Relaxed structures from a DFT study of Fe on Y's site in Y2O3 (Ia-3)

They can include metastable forms and reference structures, such as a clean host or a free molecule. Learned potentials proposed many of the starting structures, and made any amorphous part.

A periodic cell (FeO48Y31, charge +3, atomic moments summing to 2.1 μB), relaxed in r2SCAN with forces of up to 0.24 eV/Å left:
80
Lattice="0 0 -10.6087 0 10.6087 0 10.6087 0 0" pbc="T T T"
Y 5.325 0.017 -10.601
Y 0.034 0.073 -10.59
Y 2.602 3.011 -10.593
Y 7.966 7.646 -10.591
Y 2.691 8.345 -10.558
O 6.781 3.935 -9.559
O 9.225 9.255 -9.557
O 1.497 6.748 -9.545
O 3.479 1.222 -9.298
O 9.555 1.51 -9.232
O 1.024 3.858 -9.247
O 6.297 6.853 -9.234
O 6.656 1.061 -9.118
O 3.915 4.208 -9.116
O 9.223 6.383 -9.09
O 4.212 9.328 -9.094
O 1.641 9.734 -8.906
Y 5.292 2.642 -8.286
Y 0.021 7.952 -8.263
Y 2.31 5.308 -7.96
Y 7.609 5.306 -7.959
Fe 3.004 10.607 -7.956
Y 8.309 10.607 -7.958
Y 0.021 2.656 -7.652
Y 5.29 7.968 -7.632
O 1.639 0.874 -7.009
O 4.206 1.275 -6.831
O 9.224 4.226 -6.828
O 3.915 6.397 -6.8
O 6.654 9.547 -6.802
O 6.299 3.753 -6.681
O 1.022 6.751 -6.67
O 9.556 9.101 -6.685
O 3.477 9.385 -6.62
O 9.223 1.355 -6.359
O 1.499 3.861 -6.375
O 6.781 6.674 -6.358
Y 2.689 2.26 -5.358
Y 7.971 2.966 -5.323
Y 5.298 5.307 -5.309
Y 10.597 5.268 -5.311
Y 2.6 7.601 -5.325
Y 7.958 8.278 -5.311
Y 0.032 10.535 -5.325
Y 5.327 10.591 -5.316
O 6.779 1.342 -4.31
O 3.801 3.901 -4.288
O 9.128 6.676 -4.252
O 1.52 9.209 -4.225
O 1.067 1.486 -4.009
O 3.937 1.022 -3.861
O 9.551 3.793 -3.938
O 4.242 6.819 -3.939
O 6.34 9.111 -3.929
O 6.679 4.25 -3.829
O 1.383 6.345 -3.825
O 9.26 9.57 -3.827
Y 5.302 2.651 -3.011
Y 0.001 7.952 -2.965
Y 7.624 0.001 -2.655
Y 3.004 5.306 -2.655
Y 8.285 5.304 -2.653
Y 2.331 10.607 -2.658
Y 10.604 2.657 -2.347
Y 5.301 7.959 -2.298
O 9.263 1.035 -1.481
O 1.384 4.259 -1.486
O 6.682 6.364 -1.481
O 3.937 9.59 -1.45
O 6.34 1.498 -1.382
O 4.243 3.793 -1.372
O 9.55 6.822 -1.371
O 1.066 9.122 -1.297
O 1.525 1.398 -1.081
O 9.13 3.934 -1.053
O 3.805 6.709 -1.024
O 6.78 9.268 -1.002
Y 7.955 2.332 -0.001
Y 5.3 5.303 -0.001
Y 10.596 5.343 -0.001

A periodic cell (FeO48Y31, charge +3, atomic moments summing to 3.8 μB), relaxed in r2SCAN with forces of up to 0.19 eV/Å left:
80
Lattice="0 0 -10.6087 0 10.6087 0 10.6087 0 0" pbc="T T T"
Y 2.595 3.004 -10.604
Y 7.961 7.64 -10.6
Y 2.696 8.315 -10.607
O 6.773 3.935 -9.56
O 9.237 9.245 -9.551
O 1.488 6.79 -9.531
O 3.579 1.223 -9.336
O 1.018 3.874 -9.252
O 9.553 1.51 -9.248
O 6.277 6.861 -9.242
O 6.668 1.056 -9.124
O 3.908 4.211 -9.12
O 9.204 6.366 -9.09
O 4.18 9.355 -9.064
O 1.649 9.807 -8.761
Y 5.303 2.655 -8.31
Y 10.58 7.91 -8.241
Fe 3.178 0.004 -7.956
Y 2.308 5.303 -7.959
Y 7.591 5.306 -7.958
Y 8.316 10.607 -7.959
Y 10.581 2.699 -7.678
Y 5.304 7.955 -7.609
O 1.647 0.802 -7.15
O 4.185 1.255 -6.852
O 9.203 4.243 -6.826
O 3.906 6.396 -6.798
O 6.667 9.551 -6.797
O 6.28 3.747 -6.678
O 1.02 6.736 -6.667
O 9.556 9.101 -6.669
O 3.579 9.389 -6.579
O 9.235 1.365 -6.367
O 1.487 3.82 -6.389
O 6.771 6.674 -6.358
Y 2.695 2.293 -5.315
Y 7.963 2.97 -5.315
Y 5.292 5.312 -5.302
Y 10.594 5.267 -5.293
Y 2.595 7.605 -5.312
Y 7.958 8.264 -5.297
Y 10.606 10.53 -5.283
Y 5.337 10.576 -5.293
O 6.786 1.348 -4.301
O 3.786 3.894 -4.288
O 9.129 6.672 -4.253
O 1.51 9.217 -4.221
O 1.075 1.493 -4.031
O 3.944 1.027 -3.865
O 9.544 3.792 -3.936
O 4.241 6.814 -3.938
O 6.343 9.109 -3.929
O 6.669 4.25 -3.829
O 1.378 6.337 -3.828
O 9.251 9.565 -3.813
Y 5.307 2.656 -2.999
Y 0.005 7.938 -2.96
Y 2.338 -0.001 -2.656
Y 7.624 0.001 -2.656
Y 2.986 5.305 -2.654
Y 8.275 5.304 -2.654
Y 0.003 2.67 -2.348
Y 5.304 7.953 -2.312
O 9.251 1.042 -1.494
O 1.378 4.269 -1.485
O 6.669 6.361 -1.482
O 6.34 1.499 -1.381
O 4.24 3.794 -1.373
O 9.541 6.818 -1.371
O 3.945 9.583 -1.446
O 1.073 9.116 -1.275
O 1.512 1.391 -1.088
O 9.13 3.937 -1.053
O 3.789 6.715 -1.02
O 6.788 9.262 -1.009
Y 5.338 0.031 -0.015
Y 10.606 0.082 -0.026
Y 7.957 2.343 -0.014
Y 5.294 5.295 -0.009
Y 10.595 5.343 -0.019

A periodic cell (FeO48Y31, charge -3, atomic moments summing to 2.3 μB), relaxed in r2SCAN with forces of up to 0.16 eV/Å left:
80
Lattice="0 0 -10.6087 0 10.6087 0 10.6087 0 0" pbc="T T T"
Y 2.663 2.977 -10.593
Y 5.303 5.315 -10.583
Y 7.967 7.621 -10.589
Y 5.276 10.572 -10.559
Y 0.053 0.084 -10.528
O 3.995 1.514 -9.793
O 6.783 3.924 -9.573
O 1.516 6.655 -9.589
O 9.137 9.248 -9.565
O 4.438 8.875 -9.42
O 9.443 1.599 -9.257
O 1.445 9.412 -9.269
O 1.03 3.84 -9.238
O 6.406 6.759 -9.215
O 6.691 1.008 -9.107
O 3.915 4.289 -9.107
O 9.261 6.352 -9.111
Y 5.261 2.587 -8.312
Y 0.038 7.993 -8.257
Fe 1.668 0.001 -7.96
Y 8.321 0 -7.958
Y 2.299 5.304 -7.959
Y 7.619 5.304 -7.959
Y 0.037 2.617 -7.66
Y 5.26 8.021 -7.606
O 9.261 4.259 -6.806
O 3.916 6.318 -6.81
O 6.691 9.599 -6.811
O 6.405 3.851 -6.703
O 1.03 6.769 -6.681
O 9.443 9.009 -6.66
O 1.446 1.198 -6.649
O 4.437 1.733 -6.498
O 9.138 1.362 -6.352
O 1.516 3.955 -6.329
O 6.784 6.685 -6.345
O 3.994 9.095 -6.127
Y 5.277 0.036 -5.36
Y 0.054 10.525 -5.391
Y 2.715 2.332 -5.279
Y 7.967 2.989 -5.33
Y 0.01 5.295 -5.309
Y 5.304 5.294 -5.334
Y 2.664 7.631 -5.325
Y 7.907 8.292 -5.285
O 9.107 6.672 -4.256
O 6.841 1.397 -4.244
O 3.832 3.953 -4.231
O 1.495 9.205 -4.234
O 1.033 1.469 -3.914
O 9.565 3.808 -3.932
O 4.28 6.778 -3.925
O 6.356 9.144 -3.906
O 3.932 1.06 -3.762
O 6.697 4.268 -3.822
O 1.373 6.34 -3.796
O 9.243 9.554 -3.821
Y 5.323 2.642 -2.988
Y 0.002 7.973 -2.989
Y 2.293 0 -2.654
Y 7.631 0 -2.655
Y 3.013 5.305 -2.654
Y 8.307 5.305 -2.655
Y 0.001 2.636 -2.319
Y 5.324 7.966 -2.322
O 9.242 1.056 -1.487
O 1.372 4.269 -1.514
O 6.697 6.341 -1.487
O 3.932 9.549 -1.547
O 6.356 1.466 -1.404
O 4.28 3.832 -1.384
O 9.565 6.801 -1.376
O 1.033 9.139 -1.394
O 1.494 1.404 -1.075
O 9.106 3.937 -1.052
O 3.832 6.657 -1.076
O 6.84 9.213 -1.067
Y 7.908 2.316 -0.022
Y 0.01 5.314 0
Y 2.714 8.278 -0.03

A periodic cell (FeO48Y31, charge -3, atomic moments summing to 3.5 μB), relaxed in r2SCAN with forces of up to 0.12 eV/Å left:
80
Lattice="0 0 -10.6087 0 10.6087 0 10.6087 0 0" pbc="T T T"
Y 0.058 0.092 -10.565
Y 2.632 2.956 -10.567
Y 5.293 5.308 -10.585
Y 7.963 7.624 -10.583
Y 5.294 10.571 -10.564
O 4.046 1.537 -9.844
O 6.785 3.923 -9.575
O 1.513 6.675 -9.582
O 9.14 9.252 -9.554
O 4.412 8.912 -9.391
O 1.383 9.428 -9.267
O 9.459 1.562 -9.249
O 1.004 3.885 -9.234
O 6.394 6.764 -9.216
O 6.7 1.01 -9.106
O 3.908 4.284 -9.104
O 9.252 6.351 -9.111
Y 5.257 2.584 -8.321
Y 0.035 7.977 -8.258
Fe 1.74 0.002 -7.96
Y 2.297 5.306 -7.96
Y 7.61 5.305 -7.959
Y 8.308 10.607 -7.958
Y 0.04 2.631 -7.665
Y 5.258 8.022 -7.598
O 9.253 4.263 -6.808
O 3.911 6.322 -6.81
O 6.699 9.594 -6.81
O 6.394 3.845 -6.702
O 1.009 6.736 -6.683
O 9.465 9.045 -6.665
O 1.383 1.176 -6.645
O 4.411 1.696 -6.527
O 9.14 1.36 -6.364
O 1.516 3.937 -6.337
O 6.786 6.684 -6.342
O 4.042 9.072 -6.079
Y 5.292 0.037 -5.354
Y 0.051 10.524 -5.352
Y 2.713 2.32 -5.292
Y 7.965 2.988 -5.335
Y 0.009 5.285 -5.306
Y 5.295 5.298 -5.331
Y 2.643 7.645 -5.342
Y 7.921 8.293 -5.292
O 9.109 6.669 -4.255
O 6.848 1.397 -4.245
O 3.824 3.943 -4.239
O 1.495 9.205 -4.209
O 1.045 1.473 -3.92
O 9.557 3.804 -3.934
O 4.275 6.773 -3.921
O 6.377 9.136 -3.904
O 3.944 1.061 -3.768
O 6.692 4.269 -3.822
O 1.37 6.336 -3.798
O 9.249 9.545 -3.811
Y 5.322 2.646 -2.98
Y 0.009 7.964 -2.979
Y 7.635 0.001 -2.655
Y 3.011 5.303 -2.651
Y 8.299 5.305 -2.654
Y 2.315 10.607 -2.656
Y 0.007 2.646 -2.331
Y 5.322 7.962 -2.328
O 9.249 1.066 -1.499
O 1.368 4.272 -1.51
O 6.691 6.34 -1.486
O 3.944 9.548 -1.542
O 6.378 1.471 -1.405
O 4.274 3.833 -1.386
O 9.555 6.809 -1.376
O 1.049 9.135 -1.391
O 1.498 1.404 -1.113
O 9.108 3.941 -1.052
O 3.825 6.665 -1.067
O 6.848 9.212 -1.068
Y 7.921 2.316 -0.015
Y 0.008 5.327 -0.006
Y 2.713 8.29 -0.018

A periodic cell (FeO48Y31, charge -2, atomic moments summing to 3.1 μB), relaxed in r2SCAN with forces of up to 0.16 eV/Å left:
80
Lattice="0 0 -10.6087 0 10.6087 0 10.6087 0 0" pbc="T T T"
Y 0.025 0.024 -10.591
Y 5.284 0 -10.567
Y 0.005 5.316 -10.605
Y 5.299 5.33 -10.601
Y 7.965 7.624 -10.596
Y 2.687 8.34 -10.573
O 3.992 1.541 -9.804
O 6.8 3.936 -9.586
O 1.508 6.696 -9.57
O 9.136 9.237 -9.565
O 4.406 8.953 -9.369
O 9.569 1.502 -9.231
O 1.036 3.819 -9.239
O 6.383 6.788 -9.215
O 6.721 1.034 -9.11
O 3.916 4.312 -9.117
O 9.256 6.353 -9.114
O 1.384 9.632 -9.105
Y 5.267 2.613 -8.331
Y 0.066 7.988 -8.258
Y 2.287 5.296 -7.962
Y 7.619 5.312 -7.96
Y 8.31 10.604 -7.955
Y 0.034 2.62 -7.612
Y 5.272 8 -7.631
Fe 2.413 9.959 -7.503
O 1.402 1.052 -6.808
O 9.245 4.241 -6.804
O 3.897 6.366 -6.814
O 6.672 9.579 -6.808
O 6.383 3.867 -6.71
O 0.971 6.691 -6.677
O 9.509 9.082 -6.685
O 4.435 1.707 -6.537
O 9.128 1.361 -6.352
O 1.499 3.908 -6.343
O 6.782 6.697 -6.347
O 3.792 9.285 -6.318
Y 5.29 0.059 -5.359
Y 2.684 2.282 -5.353
Y 2.581 7.638 -5.375
Y 0.086 10.543 -5.376
Y 7.941 2.993 -5.336
Y 5.283 5.309 -5.334
Y 10.596 5.266 -5.292
Y 7.933 8.303 -5.299
O 6.806 1.394 -4.266
O 3.794 3.944 -4.263
O 9.097 6.668 -4.253
O 1.499 9.207 -4.187
O 4.251 6.828 -3.956
O 1.039 1.472 -3.935
O 9.533 3.788 -3.921
O 6.341 9.139 -3.937
O 3.924 1.042 -3.791
O 6.669 4.274 -3.827
O 1.357 6.35 -3.826
O 9.239 9.553 -3.819
Y 5.298 2.657 -3.001
Y 10.602 7.962 -2.984
Y 7.617 0.009 -2.667
Y 3.002 5.337 -2.675
Y 2.305 0.008 -2.641
Y 8.285 5.297 -2.65
Y 0.005 2.643 -2.321
Y 5.296 7.984 -2.321
O 9.243 1.044 -1.492
O 1.369 4.286 -1.528
O 6.679 6.358 -1.497
O 3.925 9.579 -1.513
O 6.38 1.505 -1.404
O 4.273 3.867 -1.408
O 9.557 6.794 -1.377
O 1.028 9.126 -1.352
O 1.486 1.403 -1.054
O 3.802 6.706 -1.057
O 6.832 9.227 -1.076
O 9.12 3.929 -1.042
Y 7.948 2.306 -0.004
Y 2.679 3.011 -0.015

A periodic cell (FeO48Y31, atomic moments summing to 4.8 μB), relaxed in r2SCAN with forces of up to 0.12 eV/Å left:
80
Lattice="0 0 -10.6087 0 10.6087 0 10.6087 0 0" pbc="T T T"
Y 0.034 0.028 -10.585
Y 5.266 0.005 -10.572
Y 2.642 2.973 -10.583
Y 5.3 5.295 -10.605
Y 7.958 7.622 -10.604
Y 2.671 8.325 -10.589
O 6.793 3.928 -9.568
O 1.495 6.703 -9.563
O 9.159 9.241 -9.566
O 3.672 1.274 -9.401
O 9.56 1.503 -9.229
O 1.038 3.821 -9.236
O 6.336 6.811 -9.231
O 4.247 9.134 -9.226
O 6.675 1.043 -9.115
O 3.919 4.239 -9.11
O 9.236 6.365 -9.108
O 1.48 9.641 -9.031
Y 5.276 2.621 -8.276
Y 0.026 7.971 -8.296
Y 8.308 0 -7.957
Y 2.307 5.306 -7.96
Y 7.609 5.307 -7.957
Fe 2.927 10.571 -7.993
Y 0.039 2.628 -7.622
Y 5.274 7.99 -7.634
O 1.498 0.955 -6.894
O 9.243 4.243 -6.817
O 3.919 6.373 -6.806
O 6.674 9.567 -6.804
O 6.351 3.814 -6.692
O 1.038 6.789 -6.683
O 9.562 9.106 -6.692
O 4.312 1.532 -6.64
O 3.675 9.338 -6.508
O 9.165 1.368 -6.352
O 1.502 3.905 -6.36
O 6.788 6.69 -6.352
Y 5.268 0.008 -5.348
Y 2.679 2.277 -5.34
Y 7.96 2.987 -5.318
Y 0.001 5.293 -5.31
Y 5.304 5.31 -5.312
Y 2.641 7.635 -5.333
Y 7.948 8.304 -5.303
Y 0.046 10.579 -5.342
O 6.79 1.367 -4.28
O 3.807 3.923 -4.266
O 9.12 6.681 -4.266
O 1.503 9.22 -4.248
O 1.039 1.482 -3.961
O 9.562 3.807 -3.932
O 4.253 6.82 -3.943
O 6.336 9.118 -3.93
O 3.921 1.027 -3.809
O 6.683 4.259 -3.82
O 1.383 6.348 -3.825
O 9.241 9.573 -3.823
Y 5.298 2.645 -3.009
Y -0.001 7.958 -2.993
Y 2.303 0 -2.655
Y 7.604 -0.001 -2.654
Y 2.998 5.303 -2.654
Y 8.297 5.304 -2.657
Y 0.001 2.648 -2.322
Y 5.301 7.963 -2.303
O 9.238 1.037 -1.483
O 1.383 4.257 -1.486
O 6.682 6.349 -1.49
O 3.921 9.577 -1.488
O 6.329 1.492 -1.374
O 4.254 3.788 -1.366
O 9.56 6.801 -1.379
O 1.036 9.12 -1.347
O 1.5 1.386 -1.059
O 9.118 3.925 -1.047
O 3.809 6.687 -1.04
O 6.779 9.243 -1.017
Y 7.945 2.309 -0.003
Y 10.607 5.311 -0.003

A periodic cell (FeO48Y31, charge +2, atomic moments summing to 2.9 μB), relaxed in r2SCAN with forces of up to 0.19 eV/Å left:
80
Lattice="0 0 -10.6087 0 10.6087 0 10.6087 0 0" pbc="T T T"
Y 2.597 3.006 -10.603
Y 7.969 7.636 -10.599
Y 2.688 8.349 -10.567
O 6.779 3.935 -9.557
O 9.22 9.253 -9.555
O 1.495 6.748 -9.54
O 3.507 1.24 -9.324
O 9.555 1.506 -9.234
O 1.022 3.855 -9.244
O 6.3 6.851 -9.236
O 6.659 1.061 -9.119
O 3.914 4.208 -9.115
O 9.221 6.38 -9.091
O 4.212 9.336 -9.093
O 1.643 9.733 -8.916
Y 5.293 2.641 -8.285
Y 0.016 7.949 -8.265
Fe 3.018 0.001 -7.959
Y 8.313 0.001 -7.959
Y 2.308 5.305 -7.959
Y 7.605 5.304 -7.959
Y 0.015 2.661 -7.653
Y 5.292 7.969 -7.633
O 1.641 0.878 -6.998
O 4.212 1.273 -6.826
O 9.221 4.229 -6.826
O 3.913 6.4 -6.802
O 6.66 9.548 -6.799
O 6.3 3.758 -6.682
O 1.022 6.755 -6.674
O 9.555 9.102 -6.684
O 3.51 9.369 -6.595
O 9.22 1.356 -6.362
O 1.496 3.861 -6.377
O 6.779 6.674 -6.362
Y 2.687 2.26 -5.35
Y 7.969 2.973 -5.318
Y 5.294 5.311 -5.304
Y 10.602 5.274 -5.299
Y 2.597 7.603 -5.316
Y 7.958 8.276 -5.305
Y 0.03 10.536 -5.31
Y 5.33 10.595 -5.31
O 6.783 1.347 -4.303
O 3.801 3.902 -4.288
O 9.128 6.676 -4.255
O 1.513 9.211 -4.218
O 1.068 1.484 -4.012
O 3.942 1.024 -3.859
O 9.548 3.795 -3.939
O 4.24 6.817 -3.938
O 6.343 9.111 -3.927
O 6.678 4.248 -3.829
O 1.375 6.343 -3.825
O 9.255 9.57 -3.827
Y 5.297 2.657 -3.008
Y 0.004 7.947 -2.966
Y 2.329 0.001 -2.655
Y 7.624 -0.001 -2.655
Y 2.992 5.304 -2.655
Y 8.287 5.305 -2.655
Y 0.005 2.662 -2.342
Y 5.298 7.951 -2.301
O 9.255 1.04 -1.483
O 1.375 4.267 -1.483
O 6.678 6.36 -1.48
O 3.942 9.585 -1.452
O 6.343 1.499 -1.382
O 4.241 3.793 -1.371
O 9.548 6.814 -1.369
O 1.069 9.125 -1.297
O 1.512 1.398 -1.09
O 9.127 3.932 -1.055
O 3.8 6.707 -1.022
O 6.783 9.262 -1.005
Y 5.33 0.013 -0.001
Y 0.03 0.073 0
Y 7.958 2.333 -0.004
Y 5.293 5.299 -0.004
Y 10.601 5.335 -0.009

A periodic cell (FeO48Y31, charge +2, atomic moments summing to 4.8 μB), relaxed in r2SCAN with forces of up to 0.22 eV/Å left:
80
Lattice="0 0 -10.6087 0 10.6087 0 10.6087 0 0" pbc="T T T"
Y 0.015 0.066 -10.599
Y 2.607 3.006 -10.602
Y 7.969 7.63 -10.604
Y 2.692 8.324 -10.593
O 6.78 3.933 -9.564
O 9.192 9.248 -9.558
O 1.496 6.762 -9.54
O 3.639 1.218 -9.342
O 9.543 1.509 -9.239
O 1.027 3.848 -9.244
O 6.312 6.834 -9.239
O 4.226 9.246 -9.153
O 6.662 1.051 -9.124
O 3.912 4.215 -9.116
O 9.222 6.371 -9.095
O 1.53 9.767 -8.863
Y 5.311 2.657 -8.305
Y 10.608 7.955 -8.258
Fe 3.281 0.007 -7.956
Y 8.297 0 -7.958
Y 2.299 5.305 -7.958
Y 7.608 5.304 -7.959
Y 10.597 2.656 -7.653
Y 5.304 7.948 -7.626
O 1.468 0.891 -6.995
O 4.203 1.325 -6.803
O 9.214 4.244 -6.811
O 3.91 6.39 -6.8
O 6.66 9.549 -6.801
O 6.301 3.764 -6.68
O 1.026 6.763 -6.671
O 9.543 9.099 -6.679
O 3.635 9.389 -6.584
O 9.164 1.363 -6.356
O 1.491 3.858 -6.377
O 6.781 6.669 -6.355
Y 2.67 2.275 -5.338
Y 7.962 2.982 -5.31
Y 5.295 5.309 -5.304
Y 10.598 5.276 -5.3
Y 2.605 7.608 -5.316
Y 7.956 8.276 -5.298
Y 0.006 10.554 -5.32
Y 5.331 10.587 -5.295
O 6.78 1.355 -4.292
O 3.785 3.895 -4.293
O 9.129 6.676 -4.255
O 1.511 9.22 -4.24
O 1.057 1.489 -4.006
O 3.931 1.024 -3.858
O 9.552 3.799 -3.929
O 4.243 6.814 -3.94
O 6.336 9.111 -3.929
O 6.668 4.255 -3.82
O 1.384 6.347 -3.829
O 9.244 9.56 -3.815
Y 5.295 2.653 -3.008
Y 0.004 7.952 -2.971
Y 2.318 0.001 -2.656
Y 7.626 0 -2.655
Y 2.992 5.302 -2.658
Y 8.288 5.304 -2.653
Y 0.005 2.662 -2.334
Y 5.302 7.953 -2.308
O 9.25 1.046 -1.49
O 1.384 4.267 -1.478
O 6.673 6.355 -1.486
O 3.937 9.583 -1.471
O 6.337 1.498 -1.386
O 4.243 3.794 -1.371
O 9.553 6.811 -1.375
O 1.062 9.125 -1.294
O 1.516 1.393 -1.069
O 9.13 3.934 -1.048
O 3.792 6.71 -1.023
O 6.789 9.252 -1.02
Y 5.33 0.011 -0.017
Y 7.955 2.328 -0.013
Y 5.299 5.298 -0.007
Y 10.6 5.336 -0.005

A periodic cell (FeO48Y31, charge -5, atomic moments summing to 3.3 μB), relaxed in r2SCAN:
80
Lattice="0 0 -10.6087 0 10.6087 0 10.6087 0 0" pbc="T T T"
Y 5.279 5.303 -10.56
Y 7.964 7.611 -10.569
Y 5.303 10.556 -10.585
Y 0.07 0.117 -10.496
Y 2.613 2.933 -10.544
O 4.067 1.533 -9.854
O 6.768 3.913 -9.557
O 1.529 6.669 -9.602
O 9.131 9.247 -9.559
O 4.438 8.896 -9.415
O 9.41 1.616 -9.261
O 1.435 9.411 -9.297
O 0.996 3.903 -9.235
O 6.387 6.758 -9.204
O 6.698 0.993 -9.103
O 3.898 4.26 -9.085
O 9.253 6.347 -9.121
Y 5.265 2.579 -8.31
Y 0.049 8.02 -8.232
Y 2.304 5.312 -7.961
Y 7.622 5.298 -7.958
Fe 1.591 10.599 -7.948
Y 8.329 10.589 -7.944
Y 0.08 2.571 -7.692
Y 5.266 8.027 -7.606
O 9.264 4.253 -6.814
O 3.926 6.333 -6.806
O 6.684 9.605 -6.808
O 6.409 3.861 -6.682
O 1.024 6.725 -6.698
O 1.424 1.177 -6.601
O 9.401 8.959 -6.637
O 4.422 1.722 -6.516
O 9.134 1.35 -6.356
O 1.54 3.938 -6.35
O 6.798 6.7 -6.421
O 4.036 9.079 -6.092
Y 5.29 0.047 -5.361
Y 2.636 7.649 -5.356
Y 0.054 10.483 -5.422
Y 2.715 2.338 -5.285
Y 7.977 2.979 -5.339
Y 0.025 5.271 -5.322
Y 5.375 5.384 -5.25
Y 7.855 8.241 -5.21
O 6.849 1.402 -4.252
O 9.218 6.675 -4.31
O 3.846 3.966 -4.221
O 1.494 9.203 -4.216
O 1.039 1.488 -3.91
O 9.557 3.817 -3.943
O 4.189 6.8 -3.911
O 6.318 9.254 -3.895
O 3.93 1.071 -3.772
O 6.703 4.194 -3.802
O 1.374 6.322 -3.797
O 9.233 9.53 -3.795
Y 5.316 2.64 -2.98
Y 0.017 7.97 -2.992
Y 2.301 0 -2.661
Y 7.641 0.011 -2.66
Y 8.246 5.391 -2.724
Y 3.001 5.3 -2.646
Y 5.402 7.896 -2.381
Y 10.595 2.656 -2.334
O 3.955 9.548 -1.563
O 9.244 1.088 -1.49
O 1.361 4.266 -1.502
O 6.37 1.462 -1.41
O 4.27 3.821 -1.374
O 6.697 6.284 -1.371
O 9.55 6.829 -1.392
O 1.056 9.14 -1.399
O 1.493 1.408 -1.115
O 9.086 3.966 -1.061
O 3.841 6.648 -1.073
O 6.869 9.196 -1.081
Y 7.91 2.337 -0.03
Y 10.603 5.334 -0.013
Y 2.727 8.291 -0.047

A periodic cell (FeO48Y31, charge -4, atomic moments summing to 1.5 μB), relaxed in r2SCAN with forces of up to 0.27 eV/Å left:
80
Lattice="0 0 -10.6087 0 10.6087 0 10.6087 0 0" pbc="T T T"
Y 2.665 2.987 -10.599
Y 0.005 5.319 -10.596
Y 5.299 5.323 -10.586
Y 7.976 7.618 -10.583
Y 5.276 10.571 -10.557
Y 0.063 0.086 -10.497
O 3.997 1.522 -9.804
O 6.776 3.927 -9.576
O 1.53 6.639 -9.592
O 9.127 9.247 -9.584
O 4.442 8.872 -9.428
O 9.425 1.625 -9.269
O 1.459 9.431 -9.333
O 1.032 3.826 -9.238
O 6.399 6.761 -9.217
O 6.69 1.009 -9.108
O 3.917 4.291 -9.112
O 9.248 6.332 -9.126
Y 5.257 2.584 -8.316
Y 0.091 8.053 -8.228
Y 2.289 5.293 -7.957
Y 7.62 5.312 -7.961
Y 8.341 10.598 -7.957
Fe 1.561 10.476 -7.839
Y 0.043 2.583 -7.658
Y 5.257 8.03 -7.607
O 9.249 4.251 -6.806
O 3.903 6.327 -6.824
O 6.681 9.608 -6.817
O 6.397 3.854 -6.708
O 1.004 6.709 -6.691
O 9.386 8.979 -6.662
O 1.447 1.232 -6.64
O 4.445 1.735 -6.497
O 9.12 1.365 -6.35
O 1.511 3.954 -6.318
O 6.769 6.684 -6.349
O 4.016 9.095 -6.117
Y 5.281 0.038 -5.361
Y 2.606 7.674 -5.378
Y 0.089 10.498 -5.437
Y 2.703 2.329 -5.283
Y 7.963 2.989 -5.335
Y 5.283 5.303 -5.344
Y 10.605 5.283 -5.313
Y 7.896 8.286 -5.282
O 9.091 6.658 -4.254
O 6.837 1.401 -4.242
O 3.828 3.959 -4.232
O 1.502 9.207 -4.191
O 1.052 1.481 -3.893
O 9.554 3.797 -3.926
O 4.261 6.793 -3.944
O 6.345 9.154 -3.902
O 3.936 1.061 -3.76
O 6.685 4.276 -3.828
O 1.361 6.341 -3.812
O 9.225 9.525 -3.811
Y 5.32 2.645 -2.993
Y 10.606 7.976 -2.99
Y 7.636 0 -2.658
Y 3.002 5.32 -2.67
Y 8.301 5.299 -2.654
Y 2.288 0.005 -2.645
Y -0.001 2.63 -2.317
Y 5.31 7.97 -2.33
O 9.236 1.061 -1.493
O 1.37 4.274 -1.518
O 6.692 6.343 -1.493
O 3.933 9.554 -1.545
O 6.346 1.464 -1.409
O 4.278 3.84 -1.392
O 9.563 6.795 -1.379
O 1.024 9.138 -1.402
O 1.491 1.412 -1.06
O 3.833 6.655 -1.09
O 6.835 9.21 -1.073
O 9.102 3.94 -1.049
Y 7.9 2.317 -0.031
Y 2.7 8.279 -0.033

A periodic cell (FeO48Y31, charge -4, atomic moments summing to 2.7 μB), relaxed in r2SCAN with forces of up to 0.13 eV/Å left:
80
Lattice="0 0 -10.6087 0 10.6087 0 10.6087 0 0" pbc="T T T"
Y 0.009 5.337 -10.607
Y 5.284 5.31 -10.581
Y 7.972 7.623 -10.577
Y 5.302 10.567 -10.566
Y 0.076 0.122 -10.486
Y 2.615 2.942 -10.548
O 4.067 1.545 -9.858
O 6.776 3.93 -9.575
O 1.525 6.671 -9.59
O 9.129 9.248 -9.563
O 4.443 8.889 -9.412
O 9.408 1.625 -9.263
O 1.431 9.421 -9.293
O 1 3.9 -9.231
O 6.399 6.759 -9.213
O 6.699 1.003 -9.104
O 3.906 4.282 -9.099
O 9.254 6.351 -9.114
Y 5.264 2.58 -8.319
Y 0.067 8.03 -8.235
Fe 1.594 0.002 -7.961
Y 2.287 5.307 -7.959
Y 7.624 5.306 -7.958
Y 8.341 10.607 -7.958
Y 0.073 2.576 -7.687
Y 5.263 8.027 -7.599
O 9.253 4.262 -6.803
O 3.91 6.324 -6.816
O 6.698 9.602 -6.813
O 6.399 3.851 -6.705
O 1.008 6.721 -6.684
O 9.412 8.981 -6.651
O 1.435 1.184 -6.621
O 4.443 1.719 -6.506
O 9.13 1.363 -6.353
O 1.526 3.941 -6.329
O 6.776 6.678 -6.341
O 4.057 9.067 -6.071
Y 5.299 0.04 -5.354
Y 2.629 7.656 -5.358
Y 0.074 10.492 -5.431
Y 2.711 2.314 -5.286
Y 7.974 2.988 -5.341
Y 0.007 5.276 -5.314
Y 5.288 5.294 -5.335
Y 7.905 8.281 -5.278
O 9.104 6.659 -4.253
O 6.853 1.4 -4.239
O 3.826 3.946 -4.231
O 1.497 9.2 -4.208
O 1.045 1.474 -3.913
O 9.556 3.802 -3.93
O 4.277 6.775 -3.924
O 6.367 9.147 -3.895
O 3.945 1.057 -3.762
O 6.689 4.271 -3.821
O 1.37 6.335 -3.8
O 9.245 9.533 -3.816
Y 5.319 2.643 -2.981
Y 0.008 7.973 -2.982
Y 7.652 0.001 -2.656
Y 3.009 5.303 -2.651
Y 8.3 5.305 -2.654
Y 2.296 10.607 -2.657
Y 0.006 2.637 -2.33
Y 5.319 7.966 -2.326
O 9.245 1.079 -1.492
O 1.369 4.271 -1.506
O 6.688 6.338 -1.487
O 3.945 9.552 -1.548
O 6.369 1.461 -1.414
O 4.28 3.835 -1.385
O 9.553 6.811 -1.379
O 1.048 9.135 -1.398
O 1.498 1.408 -1.113
O 9.103 3.953 -1.054
O 3.826 6.662 -1.075
O 6.854 9.209 -1.074
Y 7.905 2.329 -0.03
Y 2.711 8.296 -0.024
